Computed values

GaSb ((001) plane strained biaxially by +4.5%) was studied in vdW-DF2, where its computed band gap equals 0.0 eV. As measured, unstrained GaSb (F-43m) has a band gap of 0.73 eV (298 K).
Within DFT-HSE06, InP (-1% [110] uniaxial strain) is found to have a computed band gap of 1.2 eV. Experimentally, unstrained InP (F-43m) has a band gap of 1.35 eV (300 K).
Within WC, Heusler Co2MnSi is found to have a density of states within about 0.2 eV of the Fermi level of 0.302 states/eV per atom, a mean Fermi velocity of 5.158 10⁵ m/s, a spin polarisation near the Fermi level of 98.43 % and a largest spin moment on one atom of 2.858 μB. When Co2MnSi (Fm-3m) is measured, the ordered moment is 3.57 μB (Heusler, for Mn).
Within DFT-HSE06, S5Sn4Te3 [Cm] is found to have a computed band gap of 0.0 eV.
Within DFT-PBE, Al3Ni2Rh [P4/mmm] is found to have a resistivity times mean free path, ρλ (in the basal plane) of 10.30 10⁻¹⁶ Ω m², a resistivity times mean free path, ρλ (along c) of 9.850 10⁻¹⁶ Ω m², a Poisson's ratio (Hill average) of 0.296, a longitudinal speed of sound in a polycrystal of 6.477 km/s, a transverse speed of sound in a polycrystal of 3.485 km/s and an elastic Debye temperature of 497.7 K.
Within TPSS, Te2Zr [P-3m1] ((0001) plane strained biaxially by +1%) is found to have a density of states within about 0.2 eV of the Fermi level of 0.310 states/eV per atom and a mean Fermi velocity of 5.189 10⁵ m/s.
Al10NbTi [P312] was studied in DFT-PBE (remark: doubtful), where its density of states within about 0.4 eV of the Fermi level equals 0.623 states/eV per atom.
HfZr3O8 [I-42m] was studied in DFT-PBE (remark: doubtful: it includes the strain energy of another functional's geometry), where its energy relative to the P-4m2 order equals -0.155 meV/atom.
Within DFT-PBE, B4Fe13Tm2Y2 [Cmmm] is found to have an energy of formation of 0.0 eV/atom.
Within DFT (LDA), MoS2Se2W [P3m1] is found to have a computed band gap of 0.7 eV. Experimentally, MoS2Se2W (alloy, P63/mmc) has an optical gap of 1.74 eV (nanostructure, UV-Vis absorbance).
CaMgFeH6 [F-43m] was studied in DFT-r2SCAN, where its lowest optical phonon at the zone centre (negative if imaginary) equals 163.0 cm⁻¹.
A two-dimensional (2D) nanosheet of Bi2SeTe2 was studied in PBE+D3 (remark: without LO-TO splitting), where its top optical phonon equals 155 cm-1.
AsMgPSi [R3m] ((0001) plane strained biaxially by +3%) was studied in DFT-PBEsol, where its volume equals 23 Å³/atom.
Within rev-vdW-DF2, HfSn2Se6 [P-3m1] is found to have an energy of formation of -0.7 eV/atom.
Within DFT-PBE, Li2NbO6Ta [Amm2] ((100) plane strained biaxially by +4.5%) is found to have a lattice constant a of 5.562 Å, a lattice constant b of 6.934 Å, a lattice constant c of 7.977 Å, a density of 4.143 g/cm³, a mean distance to the nearest neighbour of 1.928 Å and a shortest distance from Li to its first shell of neighbours of 2.034 Å.
Within DFT-PBEsol, Al8CoCu3 [C2] is found to have a mean distance from the Co site to its 10 nearest neighbours of 2.475 Å.
Ba2O6PbZr [P4/mmm] ((110) plane strained biaxially by -0.5%) was studied in vdW-DF-C09 (remark: doubtful), where its hole mass (harmonic mean over directions) equals 1.169 m_e.
Within DFT-PBEsol, WC-type NTa (at 12 GPa) is found to have a change in volume of -3.044 %.
Ga2IrRu [P4/mmm] was studied in PET-OMat-S (machine-learned potential), where its bulk modulus equals 206 GPa.
Ga3AlAs4 [Pmm2] (-2% biaxial strain in the (100) plane) was studied in GFN1-xTB (tight binding), where its lowest optical phonon at the zone centre (negative if imaginary) equals 52.45 cm⁻¹.
Within DFT-PBEsol, Ba3O9Sn2Zr [P4/mmm] (+1% axial strain along [001] at fixed cross-section) is found to have an energy relative to the unstrained cell of 1.118 meV/atom and a uniaxial stress, positive in tension of 2.812 GPa.
Within DFT-PBE, Ga4NP3 [P-4m2] (+6.75% shear strain between [100] and [001]) is found to have a computed band gap of 0.4 eV.
Se2V [P-3m1] ((0001) plane strained biaxially by +0.75%) was studied in DFT (LDA), where its net moment equals 0.0 μB/atom.
Within DFT-HSE06, FeO6Pb2Ta [P4/mmm] ((001) plane strained biaxially by +2.4%) (remark: not the ground state) is found to have a net moment of 0.5 μB/atom.